First-principles data

| Formula | Space group | System | Functional | Result | observed |
|---|---|---|---|---|---|
| WRuCu | I4mm | - | r2SCAN | lattice parameter along the a axis 3.136 Å; c lattice constant 8.399 Å; ρ 14.01 g cm⁻³; average nearest-neighbor distance 2.617 Å | - |
| bismuth triselenide | R-3m | 2 GPa | PBEsol | volume 25.6 A^3/atom | Bi2Se3 (R-3m) at ambient pressure: volume 28.38 Å³/atom (diffraction) |
| BiN9 | R-3 | - | LDA | conduction-band effective mass 2.83 mₑ | - |
| Sc2Nb2Fe2SiGe3 | Cm | -0.75% equibiaxial strain in (100) | SG4 | average DOS within approximately ±0.2 eV of the Fermi level 0.705 states/eV per atom | - |
| Ru2FeAl | Fm-3m | moments at tetrahedral angles | LDA | largest single-site spin moment (m_max) 2.348 μB | - |
| C10H4Cl2N4S4 | P2_1/c | - | r2SCAN+D3(BJ)-ATM | conduction-band effective mass 0.77 mₑ | - |
| MgRuIn | Amm2 | - | r2SCAN | lattice parameter along the a axis 4.415 Å; lattice parameter b 3.360 Å; c lattice constant 13.77 Å; ρ 7.810 g cm⁻³; average nearest-neighbor distance 2.768 Å; smallest first-neighbour distance of indium 2.783 Å | - |
| Ti2TaMoGe2 | Pmc2_1 | - | PBEsol | volume 16.0 A^3/atom | - |